Task: estimate the r2SCAN+U result for dicobalt trioxide (I41/amd, #141).
Answer: largest atomic magnetic moment 2.43 μ_B, μ0M 0.00 T and energy change from FM to the most stable non-FM ordering -4 meV per magnetic atom

Q: What does r2SCAN give for Sr3In (Pnma, #62) (remark: the magnetic order is undecided)?
A: The largest atomic magnetic moment is 0.08 μ_B, the μ0M is 0.06 T and the magnitude of the spin polarisation of the Fermi-level density of states is 83 %.

Q: What does r2SCAN give for Ca9Cd2CoZr12O36 (P1) (remark: the magnetic order is undecided)?
A: The largest atomic magnetic moment is 2.59 μ_B, the μ0M is 0.04 T and the energy change from FM to the most stable non-FM ordering is 0.0 meV per magnetic atom.

Task: estimate the r2SCAN+U result for Mg5MnO6 (C2/m).
Answer: largest atomic magnetic moment 4.22 μ_B, μ0M 0.00 T and energy change from FM to the most stable non-FM ordering -1 meV per magnetic atom

Q: What does r2SCAN give for MnReO5 (I-4, #82)?
A: The largest atomic magnetic moment is 3.07 μ_B, the μ0M is 0.00 T and the energy change from FM to the most stable non-FM ordering is -28.8 meV per magnetic atom.

Q: What does r2SCAN give for CoNi (R-3m, #166)?
A: The largest atomic magnetic moment is 1.96 μ_B, the μ0M is 1.41 T, the magnitude of the spin polarisation of the Fermi-level density of states is 77 % and the energy change from FM to the most stable non-FM ordering is 24 meV per magnetic atom.
Experiment gives CoNi (alloy, Fm-3m) an ordered moment of 1.8 μB (for Co, neutron diffuse scattering) and a saturation moment per atom of 1.235 μB (magnetic induction).

Task: estimate the r2SCAN result for IrRe2O6 (P42/mnm, #136).
Answer: largest atomic magnetic moment 0.55 μ_B, μ0M 0.00 T, magnitude of the spin polarisation of the Fermi-level density of states 0.00 % and energy change from FM to the most stable non-FM ordering -32.2 meV per magnetic atom

Task: estimate the r2SCAN+rVV10 result for NbMoO4 (P21).
Answer: largest atomic magnetic moment 0.41 μ_B, μ0M 0.00 T and energy change from FM to the most stable non-FM ordering -4 meV per magnetic atom

Task: estimate the r2SCAN result for La7Cu6RhO21 (R-3, #148).
Answer: largest atomic magnetic moment 0.72 μ_B, μ0M 0.00 T and energy change from FM to the most stable non-FM ordering -92 meV per magnetic atom

Q: What does r2SCAN+rVV10 give for Nd2CoNiSi2 (P-4m2, #115) (remark: 4f moments left out)?
A: The largest atomic magnetic moment is 1.28 μ_B, the μ0M is 0.16 T, the magnitude of the spin polarisation of the Fermi-level density of states is 53 % and the energy change from FM to the most stable non-FM ordering is 5 meV per magnetic atom.

Task: estimate the r2SCAN result for Tc4CoIr3 (Amm2, #38).
Answer: largest atomic magnetic moment 1.28 μ_B, μ0M 0.00 T, magnitude of the spin polarisation of the Fermi-level density of states 0.00 % and energy change from FM to the most stable non-FM ordering -37 meV per magnetic atom

Q: What does r2SCAN give for Ac5Si4 (P6/mmm, #191) (remark: the magnetic order is undecided)?
A: The largest atomic magnetic moment is 0.06 μ_B, the μ0M is 0.02 T, the magnitude of the spin polarisation of the Fermi-level density of states is 20 % and the energy change from FM to the most stable non-FM ordering is 1 meV per magnetic atom.

Task: estimate the r2SCAN result for NaPd3 (P63/mmc) (remark: the magnetic order is undecided).
Answer: largest atomic magnetic moment 0.19 μ_B, μ0M 0.10 T, magnitude of the spin polarisation of the Fermi-level density of states 1 % and energy change from FM to the most stable non-FM ordering 1 meV per magnetic atom

Task: estimate the r2SCAN+rVV10 result for Li4Hg29Mn2Se32 (Cmm2, #35) (remark: the magnetic order is undecided).
Answer: largest atomic magnetic moment 4.25 μ_B, μ0M 0.00 T and magnitude of the spin polarisation of the Fermi-level density of states 0.00 %

Task: estimate the r2SCAN result for Ra2FeCu3As4 (P42/mcm).
Answer: largest atomic magnetic moment 3.02 μ_B, μ0M 0.18 T, magnitude of the spin polarisation of the Fermi-level density of states 51 % and energy change from FM to the most stable non-FM ordering 41 meV per magnetic atom

Q: What does r2SCAN give for GdBiV6O18 (P1) (remark: the magnetic order is undecided)?
A: The largest atomic magnetic moment is 6.89 μ_B, the μ0M is 0.21 T and the energy change from FM to the most stable non-FM ordering is 0.0 meV per magnetic atom.